Computed values

Formula & Space group & Case & Method & Result & observed \\
\hline
PtSeTe & P3m1 & - & PBE+D3(BJ) & cell parameter a 3.925 Å; lattice parameter c 4.906 Å; D_calc 10.19 g cm⁻³; nearest-neighbor distance averaged over all atoms 2.611 Å; average interlayer distance d 4.906 Å & - \\
In4Ga3AlN8 & Cm & - & DFT (PBEsol) & cell parameter a 12.34 Å; unit cell dimension b 3.336 Å; lattice parameter c 11.62 Å & - \\
Ga2TeSe & P3m1 & Bi substituting for Te (Bi_Te) (site 2 of 2), 1 of 8 replaced & PBE+D3(BJ) & cell parameter a 3.926 Å; lattice parameter c 16.26 Å; doped-site bond distance d_avg, averaged over the 3 nearest neighbours 2.745 Å; relative change in mean atomic volume -0.362 % & - \\
Ga5PAs4 & R3m & Si substituting for P (Si_P), 1 of 4 replaced & DFT (PBEsol) & cell parameter a 3.970 Å; lattice parameter c 48.82 Å; doped-site bond distance d_avg, averaged over the 4 nearest neighbours 2.382 Å; relative change in mean atomic volume 0.354 % & - \\
1T-tin(IV) sulfide & - & - & PBE+D3(BJ) & cell parameter a 3.669 Å; lattice parameter c 5.806 Å & a = 3.646, c = 5.893 Å (trigonal layered, single crystal, single-crystal XRD) \\
TiTaAl6 & Cmmm & - & r2SCAN meta-GGA & cell parameter a 5.408 Å; unit cell dimension b 8.551 Å; lattice parameter c 5.408 Å & - \\
Cu2CdSnTe4 & I-42m & - & r2SCAN meta-GGA & cell parameter a 6.255 Å; lattice parameter c 12.38 Å & a = 6.198, c = 12.256 Å (tetragonal) \\
CeNiAs & P6_3/mmc & - & DFT (PBEsol) & cell parameter a 4.039 Å; lattice parameter c 7.868 Å; D_calc 8.180 g cm⁻³; nearest-neighbor distance averaged over all atoms 2.571 Å; separation of the closest pair of atoms 2.332 Å & - \\
ceria (cerium(IV) oxide) & Fm-3m & Zr substituting for Ce (Zr_Ce), 1 of 8 replaced & DFT (PBE) & cell parameter a 5.421 Å; doped-site bond distance d_avg, averaged over the 8 nearest neighbours 2.271 Å; relative change in mean atomic volume -2.294 % & - \\
indium triphosphide (InP3) & R-3m & As substituting for P (As_P), with 16.7% arsenic & r2SCAN meta-GGA & cell parameter a 7.553 Å; lattice parameter c 10.16 Å; doped-site bond distance d_avg, averaged over the 2 nearest neighbours 2.325 Å; relative change in mean atomic volume 2.571 % & - \\
Co3Ni4Cu3 & P3m1 & Fe substituting for Co (Fe_Co) (next to 6 Co and 6 Ni), with 11.1% iron & DFT (PBEsol) & cell parameter a 2.468 Å; lattice parameter c 20.24 Å; doped-site bond distance d_avg, averaged over the 12 nearest neighbours 2.454 Å; relative change in mean atomic volume 0.166 % & - \\
In3Se2S & - & sheet & r2SCAN meta-GGA & cell parameter a 3.985 Å; unit cell dimension b 20.69 Å; nearest-neighbor distance averaged over all atoms 2.600 Å; vertical height h between the lowest and highest atoms 5.399 Å; average distance from In to its 4 nearest neighbors 2.657 Å & - \\
Co3NiSi8 & Cmmm & - & DFT (PBEsol) & cell parameter a 7.515 Å; unit cell dimension b 10.65 Å; lattice parameter c 3.762 Å & - \\
Ta2NbN3 & P-62m & - & DFT (PBE) & cell parameter a 5.117 Å; lattice parameter c 2.893 Å; D_calc 12.58 g cm⁻³; nearest-neighbor distance averaged over all atoms 2.231 Å; separation of the closest pair of atoms 2.226 Å & - \\
Zr3N2 & R-3c & Sn substituting for Zr (Sn_Zr), with 8.33% tin & DFT (PBE) & cell parameter a 5.713 Å; lattice parameter c 15.79 Å; doped-site bond distance d_avg, averaged over the 4 nearest neighbours 2.631 Å; relative change in mean atomic volume 1.953 % & - \\
MgCd2ZnO4 & Amm2 & - & DFT (PBEsol) & cell parameter a 3.374 Å; unit cell dimension b 6.730 Å; lattice parameter c 9.801 Å & - \\
GaAlP2 & P-4m2 & Si substituting for Ga (Si_Ga), 1 of 8 replaced & r2SCAN meta-GGA & cell parameter a 3.836 Å; lattice parameter c 5.483 Å; doped-site bond distance d_avg, averaged over the 4 nearest neighbours 2.283 Å; relative change in mean atomic volume -0.934 % & - \\
hexagonal palladium silicide & - & Ga substituting for Si (Ga_Si) (site 2 of 2), with 11.1% gallium & r2SCAN meta-GGA & cell parameter a 6.493 Å; lattice parameter c 3.516 Å; doped-site bond distance d_avg, averaged over the 9 nearest neighbours 2.535 Å; relative change in mean atomic volume 0.746 % & - \\
YCI & C2/m & Sc substituting for Y (Sc_Y), with 25% scandium & r²SCAN+D3(BJ) & cell parameter a 7.177 Å; unit cell dimension b 3.840 Å; lattice parameter c 10.39 Å; doped-site bond distance d_avg, averaged over the 5 nearest neighbours 2.500 Å; relative change in mean atomic volume -2.933 % & - \\
Zr4WC5 & R-3m & Ti substituting for Zr (site 1 of 2), 1 in 16 & DFT (PBE) & cell parameter a 3.270 Å; lattice parameter c 39.94 Å; doped-site bond distance d_avg, averaged over the 6 nearest neighbours 2.260 Å; relative change in mean atomic volume -0.812 % & - \\
Mg2CdZnO4 & R3m & - & DFT (PBE) & cell parameter a 3.104 Å; lattice parameter c 30.89 Å; D_calc 5.613 g cm⁻³; nearest-neighbor distance averaged over all atoms 2.175 Å; separation of the closest pair of atoms 2.134 Å & - \\
indium(I) tetrafluoroborate (InBF4) & Pnma & S substituting for F (S_F) (site 3 of 3), 1 of 16 replaced & DFT (PBE) & cell parameter a 10.40 Å; unit cell dimension b 5.233 Å; lattice parameter c 7.785 Å; mean dopant–nearest-neighbour distance 1.975 Å; relative change in mean atomic volume 5.451 % & - \\
wurtzite aluminum nitride & P6_3mc & Pb substituting for Al (Pb_Al), 4.17% Pb doping, +1% biaxial strain in the (0001) plane & DFT (PBEsol) & cell parameter a 3.138 Å; lattice parameter c 5.046 Å; doped-site bond distance d_avg, averaged over the 4 nearest neighbours 2.243 Å; relative change in mean atomic volume 1.732 % & - \\
rock-salt scandium phosphide & Fm-3m & Y substituting for Sc (Y_Sc), 1 of 16 replaced & r2SCAN meta-GGA & cell parameter a 5.351 Å; doped-site bond distance d_avg, averaged over the 6 nearest neighbours 2.739 Å; relative change in mean atomic volume 1.397 % & - \\
TiMoN2 & P-6m2 & - & DFT (PBEsol) & cell parameter a 2.838 Å; lattice parameter c 5.524 Å & - \\
Ag2AlGaTe4 & I-4 & Co substituting for Al (Co_Al), 1 of 4 replaced & DFT (PBE) & cell parameter a 6.369 Å; lattice parameter c 12.26 Å; doped-site bond distance d_avg, averaged over the 4 nearest neighbours 2.527 Å; relative change in mean atomic volume -1.539 % & - \\
ZnN2O6 & Pa-3 & Ga substituting for Zn, 1 in 4 & DFT (PBEsol) & cell parameter a 7.450 Å; doped-site bond distance d_avg, averaged over the 6 nearest neighbours 2.002 Å; relative change in mean atomic volume -1.785 % & - \\
zinc-blende aluminium phosphide & F-43m & Se substituting for P (Se_P), 1 of 27 replaced & DFT (PBE) & cell parameter a 5.516 Å; doped-site bond distance d_avg, averaged over the 4 nearest neighbours 2.541 Å; relative change in mean atomic volume 0.175 % & - \\
silicon disulfide (SiS2) & P2_1/c & B substituting for Si (B_Si), 1 of 12 replaced & PBE+D3(BJ) & cell parameter a 6.151 Å; unit cell dimension b 7.625 Å; lattice parameter c 5.794 Å; doped-site bond distance d_avg, averaged over the 4 nearest neighbours 1.934 Å; relative change in mean atomic volume -1.916 % & - \\
zinc silicon nitride (ZnSiN2) & P3m1 & - & DFT (PBE) & cell parameter a 3.076 Å; lattice parameter c 5.266 Å; D_calc 4.675 g cm⁻³; nearest-neighbor distance averaged over all atoms 1.795 Å; separation of the closest pair of atoms 1.664 Å & - \\
NiAg & R-3m & - & DFT (PBEsol) & cell parameter a 2.690 Å; lattice parameter c 12.96 Å; D_calc 10.22 g cm⁻³; nearest-neighbor distance averaged over all atoms 2.660 Å; separation of the closest pair of atoms 2.660 Å & - \\
Mg6SiSnGe & Imm2 & - & DFT (PBE) & cell parameter a 4.624 Å; unit cell dimension b 6.534 Å; lattice parameter c 13.82 Å; D_calc 2.906 g cm⁻³; nearest-neighbor distance averaged over all atoms 2.787 Å; separation of the closest pair of atoms 2.765 Å & - \\